Cu<sub>4</sub>Zr<sub>6</sub>TiSc (I4mm), (001) in-plane biaxial strain of +2.4%
functional: r2SCAN meta-GGA
remark: without LO-TO splitting
maximum zone-center phonon frequency (no LO-TO splitting): 242 cm⁻¹

In<sub>3</sub>AuAs<sub>2</sub>Te<sub>2</sub> (P-4m2), at 8 GPa
functional: PBEsol+D4
remark: without LO-TO splitting
maximum zone-center phonon frequency (no LO-TO splitting): 253 cm⁻¹

Zn<sub>3</sub>TeS<sub>2</sub> (I2<sub>1</sub>2<sub>1</sub>2<sub>1</sub>), (001) in-plane biaxial strain of +3%
functional: r2SCAN meta-GGA
remark: without LO-TO splitting
maximum zone-center phonon frequency (no LO-TO splitting): 304 cm⁻¹

V<sub>3</sub>P (Pm-3n)
functional: r2SCAN meta-GGA
remark: without LO-TO splitting
maximum zone-center phonon frequency (no LO-TO splitting): 346 cm⁻¹

Sc2SiGeO7 (Cm), -0.75% biaxial strain in the (001) plane
functional: r2SCAN meta-GGA
remark: without LO-TO splitting
maximum zone-center phonon frequency (no LO-TO splitting): 1110 cm⁻¹

ZnCr<sub>2</sub> (I4/mmm)
functional: r2SCAN meta-GGA
remark: not the ground state; doubtful; without LO-TO splitting
maximum zone-center phonon frequency (no LO-TO splitting): 312 cm⁻¹

Pb5Au2O8 (I4/mmm), on the lattice of Ba5Au2O8
functional: DFT (PBEsol)
remark: without LO-TO splitting
maximum zone-center phonon frequency (no LO-TO splitting): 499 cm⁻¹

Fe<sub>3</sub>MoSi<sub>2</sub> (P4/mmm), under uniaxial strain of +1.6% in the [001] direction, other dimensions fixed
functional: HSE06 hybrid DFT
remark: without LO-TO splitting
maximum zone-center phonon frequency (no LO-TO splitting): 461 cm⁻¹

NbCsTeO<sub>6</sub> (P312)
functional: DFT (PBEsol)
remark: without LO-TO splitting
maximum zone-center phonon frequency (no LO-TO splitting): 701 cm⁻¹

rock-salt ZnO (Fm-3m), uniaxial [111] strain of -1%
functional: r2SCAN meta-GGA
remark: without LO-TO splitting
maximum zone-center phonon frequency (no LO-TO splitting): 246 cm⁻¹
measured: unstrained ZnO (P63mc): highest zone-centre phonon 551.7 cm⁻¹ (single crystal, 10 K, inelastic neutron scattering)

Ba1 O6 Se2 Sr1 (R-3)
functional: HSE06 hybrid DFT
remark: without LO-TO splitting
maximum zone-center phonon frequency (no LO-TO splitting): 825 cm⁻¹

B4P2AsSb (P-4m2)
functional: r2SCAN meta-GGA
remark: without LO-TO splitting
maximum zone-center phonon frequency (no LO-TO splitting): 752 cm⁻¹